Computed values

Formula, Space group, Case, Method, Remark, Result, experiment
Ta2Se3, P2_1/m, biaxially strained by +0.75% in the (100) plane, MS-PBEl, -, density of states within about 0.2 eV of the Fermi energy 0.432 states/eV per atom, -
Hg2Mg3SSe4, R3m, "+2.4% uniaxial strain along [0001], other dimensions held", r²SCAN, -, calculated band gap 0.48 eV, -
FeAuFBr3, P1, -, rev-vdW-DF2, doubtful, effective mass of electrons 8.02 mₑ, -
Ag2Mg3P2Se, P4/mmm, -, SevenNet-l3i5 (machine-learned potential), without LO-TO splitting, maximum zone-center phonon frequency (no LO-TO splitting) 303 cm⁻¹, -
Zn5Hg2S5Se2, R3m, -, GGA-PBEsol, -, formation enthalpy -0.57 eV atom⁻¹, -
SnMgAs2, Cm, -, PET-MAD-S 1.6 (machine-learned potential), -, compression modulus 47 GPa, -
HfO2, Pbcn, [001] axis strained uniaxially by -0.75%, MS-PBEl, -, "ΔE vs. the undeformed cell 0.559 meV per atom; σ (uniaxial, tension positive) -1.700 GPa", -
Rb2SCl4Br2, I4/mmm, -, SCAN, -, reciprocal of the direction-averaged inverse hole effective mass 1.638 mₑ, -
ZrNiGeAs, P4/nmm, under +1.5% shear between [110] and [001], r²SCAN, -, calculated band gap 0.00 eV, -
La4SbAs2Te, P2/m, -, r²SCAN, -, density of states within about 0.2 eV of the Fermi energy 0.313 states/eV per atom; shear modulus (VRH average) 37.18 GPa; aggregate Young's modulus Y (VRH) 93.26 GPa; Voigt-Reuss-Hill Poisson ratio ν_VRH 0.254; polycrystalline longitudinal elastic wave velocity vl 4.278 km/s; polycrystalline transverse sound velocity 2.455 km/s, -
Al5Ni2RuCo2, P4mm, "-4.5% strain along [001], no Poisson relaxation", N12, -, net magnetic moment μ 0.02 μB/atom, -
HgCd3Se2Te2, R3m, -1% biaxial strain in the (10-10) plane, GGA-PBEsol, -, average volume per atom 31.1 Å³ per atom, -
HgPbS2, P4/mmm, -, GGA-PBEsol, -, softest optical mode frequency at q = 0 (negative if unstable) 30.92 cm⁻¹, -
SnMnNa2Se4, I-4, -, MACE-MPA-0 (machine-learned potential), doubtful: it relaxed to a cell whose proportions differ from the given one's by over 8%, average volume per atom 30.0 Å³ per atom, -
PbRhSc, Pnma, -, rVV10, -, density of states within about 0.4 eV of the Fermi energy 0.569 states/eV per atom, -
WScO4, Cmmm, -, PET-OMAD-S (machine-learned potential), -, softest optical mode frequency at q = 0 (negative if unstable) 135.2 cm⁻¹, -
Mg2SbP3, Cmc2_1, -, PBEsol+D3(BJ), -, average volume per atom 24.3 Å³ per atom, -
Cu2Pt2Co3, C2/m, -, EAM (force field), -, average volume per atom 12.0 Å³ per atom, -
HgAg2GeSOTe2, P1, biaxially strained by -0.5% in the (001) plane, HSE06, -, calculated band gap 0.31 eV, -
Sn2NiCoIn2, R3m, biaxially strained by -0.8% in the (11-20) plane, PET-MAD-S 1.6 (machine-learned potential), -, average volume per atom 19.1 Å³ per atom, -
CuRbCs4Sb2, R-3m, [1-100] axis strained uniaxially by +1%, r²SCAN, doubtful, reciprocal of the direction-averaged inverse hole effective mass 0.994 mₑ, -
C23H11F5O2S2, P-1, P = 1 GPa, r²SCAN+D3(BJ), doubtful: the cell isn't fully relaxed, average volume per atom 9.9 Å³ per atom, "C23H11F5O2S2 (P-1) at ambient pressure: volume = 11.21 Å³/atom (293 K, diffraction)"
IrPt2PdSi4, Pm, -, WC, doubtful: it includes the strain energy of another functional's geometry, formation enthalpy -0.73 eV atom⁻¹, -
SbSeCl, Pm, -, rVV10, -, average volume per atom 30.0 Å³ per atom, -